Benchmark for B2 SmZn

Volume: measured: 23.76 Å³/atom (diffraction) | calculated: PBE 24.06 Å³/atom; r2SCAN 23.7 Å³/atom